Calculated properties

YPtP in P6_3/mmc
functional: DFT (r2SCAN)
shear modulus: 55 GPa
Young modulus: 146 GPa

NaH2BS3O12 in C2
functional: G₀W₀@r2SCAN
calculated direct–fundamental quasiparticle gap difference (G₀W₀, electron–hole interaction neglected): 0.00 eV

CaMnIrO6 in P312
functional: r2SCAN+U
volume: 12.2 Å³/atom

RbF·2H2O in I4mm
functional: r2SCAN+rVV10
volume: 10.9 Å³/atom

PtAl2Te4 in I4/m
functional: DFT (r2SCAN)
volume: 30.4 Å³/atom

LaSbOSe2 in P2_1/c, start: r²SCAN
functional: G₀W₀@r2SCAN
lowest direct QP gap from one-shot GW starting from r2SCAN: 1.43 eV
minimum direct gap minus fundamental gap from G0W0 on top of r2SCAN: 0.00 eV
expt.: LaSbOSe2 (P4/nmm): band gap = 1.0 eV (powder, diffuse reflectance)

CaMg4ZnP4 in P3m1
functional: r2SCAN+rVV10
remark: without LO-TO splitting
ω_max(Γ): 370 cm-1

Ba2La2Co4O11 in Cmmm, double counting: following, kelvin: 600
functional: PBEsol+DMFT at 600 K
relative DMFT spectral weight of the magnetic ions at the poorer gap edge (taken as 0 for no gap or a gap set by a wide band): 0.0 %

YRhTe in F-43m, start: r²SCAN
functional: GW (G₀W₀@r2SCAN)
calculated band gap: 0.75 eV

LuAgOSe in P4/nmm
functional: r2SCAN+rVV10
mass density: 9.02 g/cc
signed distance to the hull of all other phases (positive above): 57 meV per atom
cohesion energy: 5.45 eV/atom

TaCoGe in Pnma, compare: structure
functional: RPBE
E_g (RPBE): 0.00 eV

Ta2W3Si4 in P21/c
functional: DFT (r2SCAN)
magnetic moment: 0.00 μB per atom

CsEu2Nb3O10 in P4/mmm
functional: DFT (r2SCAN)
volume: 14.9 Å³/atom

KTi3Co2In6 in P6/mmm
functional: a learned potential, which relaxed it where DFT didn't
relaxed volume (MLIP only): 20.82 Å³/atom
formation energy after relaxation with a machine-learned potential only: -0.149 eV/atom
energy relative to competing phases after MLIP-only relaxation: 102 meV per atom

ZnSe
functional: DFT (r2SCAN)
volume: 22.7 Å³/atom
expt.: volume = 22.76 Å³/atom (diffraction)

Li3Sn in Fm-3m
functional: DFT (PBE)
E_form: -0.39 eV/atom

Sc6Hg2B in P-3m1
functional: DFT (r2SCAN)
shear modulus: 38 GPa
Young modulus: 97 GPa

UGeSe in I4/mmm
functional: DFT (r2SCAN)
remark: the crystal is unstable
negative of the reaction energy with ice: 2.82 eV per molecule

Na2Mn2OS2 in I4/mmm
functional: DFT (r2SCAN)
site magnetic moment (max.): 3.93 μB
net magnetization: 0.00 T
magnetic energy difference ΔE = E_other − E_FM (lowest-energy other order): -155 meV per magnetic atom

BaMn3O4 in I-42m
functional: r2SCAN+U
magnetisation μ₀M with spins free to rotate: 0.16 T
energy gain of the most stable spin configuration, collinear or otherwise, over ferromagnetic alignment: 102 meV per magnetic atom

V4O3 in P4/nmm
functional: DFT (r2SCAN)
volume: 10.3 Å³/atom

La2CdO2Se2 in P4_2/nmc
functional: hybrid DFT (HSE06)
calculated direct band gap: 3.03 eV
expt.: band gap = 3.3 eV (tetragonal, approximate)

NiCl2 in I2_12_12_1
functional: DFT (PBE)
calculated band gap: 0.56 eV
expt.: NiCl2 (R-3m): band gap = 4.7 eV (single crystal, 100 K, photoconductivity)

GdCo2S in P4mm
functional: DFT (r2SCAN)
magnetic moment: 1.10 μB per atom